DFT results

NiCo₃Si₈ in C2/m, (001) in-plane biaxial strain of -1%; GFN1-xTB (tight binding); strain energy per atom 1.372 meV atom⁻¹; mean in-plane stress (negative in compression) -1.582 GPa
ordered Mg₀.₅Cd₀.₅F₂ in Cmmm, (010) in-plane biaxial strain of -1.5%; PBE; V/N 13.3 Å3/atom
HfTiVN3 in P3m1, +0.8% biaxial strain in the (10-10) plane; PET-OMat-S (machine-learned potential); V/N 10.2 Å3/atom
ordered Hf₀.₂₅Ti₀.₇₅O₂ in P2/c, ordered P2/c structure with 50% unlike-atom pairs; SevenNet-0+D3(BJ) (machine-learned potential); V/N 12.2 Å3/atom
ordered Sn₀.₃Ge₀.₄Si₀.₃ in Cm, ε_biax = +1.6% in the (100) plane, all other strains zero; PBE; mean nearest-neighbor separation 2.547 Å; minimum first-shell distance around Sn 2.609 Å; longest Sn bond length in the first coordination shell 2.717 Å
cubic WO₃, (001) in-plane biaxial strain of +2%; PBEsol; calculated lowest direct bandgap 1.493 eV [lab value: unstrained WO3 (P21/c): smallest direct gap 3.5 eV (direct optical gap, photoelectrochemical)]
V₃HfSe₈ in P1; PBEsol; V/N 20.0 Å3/atom
NbLaBa₂O₆ in C2/m, ε_[001] = +3%, uniaxial; vdW-DF-cx; calculated lowest direct bandgap 3.104 eV
TaNbC in P3m1, +1.5% biaxial strain in the (11-20) plane; PBEsol; V/N 14.0 Å3/atom
α-Si₃N₄, ε_biax = -2.4% in the (0001) plane, all other strains zero; PBEsol; strain energy per atom 21.41 meV atom⁻¹; mean in-plane stress (negative in compression) -14.12 GPa
ordered TiGe₀.₂₅Si₁.₇₅ in C2, [001], [010] shear strain component = +1.2%; PBEsol; DOS within ~0.4 eV of EF 0.365 states/eV per atom
ordered Cd₀.₅Zn₀.₅Te in P3m1; r²SCAN; V/N 31.6 Å3/atom
InS, isolated sheet, uniaxial strain of +3% parallel to the shortest primitive vector; PBEsol; lowest optical-branch frequency at the BZ center (negative for an imaginary mode) 42.47 1/cm
Ge3C2 in Imm2, at 8 GPa; optB86b-vdW; DOS within ~0.2 eV of EF 0.134 states/eV per atom
Ga₂Li₂SSe₃ in P3m1, in the unit cell of In₂Ga₂SSe₃; PBE+D3(BJ) (remark: without LO-TO splitting); ω_max(Γ) 419 1/cm
ordered InAs₀.₅Sb₀.₅ in P-4m2; PBEsol; lattice constant a 4.451 Å; cell parameter along the c axis 6.280 Å; theoretical density 5.690 g cm⁻³; mean nearest-neighbor separation 2.695 Å
BaSrZr2O6 in P4/mmm, +3.6% biaxial strain in the (001) plane; PET-OMAD-S (machine-learned potential); V/N 15.2 Å3/atom
Ni₂HfSi₂ in I4/mmm; PBEsol; lattice constant a 3.711 Å; cell parameter along the c axis 9.604 Å; theoretical density 8.840 g cm⁻³; mean nearest-neighbor separation 2.365 Å; minimum first-shell distance around Hf 2.863 Å; longest Hf bond length in the first coordination shell 3.034 Å
Ag3Cu3Sb2 in Pmm2; revPBE; calculated band gap Eg 0.00 eV
YAlO3 in R32, at 4 GPa; MACE-MPA-0 (machine-learned potential); V/N 11.5 Å3/atom [lab value: YAlO3 (P63/mmc) at ambient pressure: volume 12.34 Å³/atom (diffraction)]
Al₃GaPAs₃ in Cm, ε_[010] = +1.6%, uniaxial; PBE; hole conductivity effective mass (directional harmonic mean) 0.215 m0; strain energy per atom 1.926 meV atom⁻¹; axial stress under uniaxial loading (tensile positive) 1.701 GPa
trigonal K₂GeF₆, ε_[0001] = -1.5%, uniaxial; HSE06@PBE; calculated lowest direct bandgap 8.474 eV
BaCdBiF in P4/nmm, +2% uniaxial strain along [001], other dimensions held; PBE; strain energy per atom 1.305 meV atom⁻¹; axial stress under uniaxial loading (tensile positive) 0.745 GPa
CsCl-type AgLi in Pm-3m; PBEsol; V/N 14.9 Å3/atom [lab value: volume 15.90 Å³/atom (diffraction)]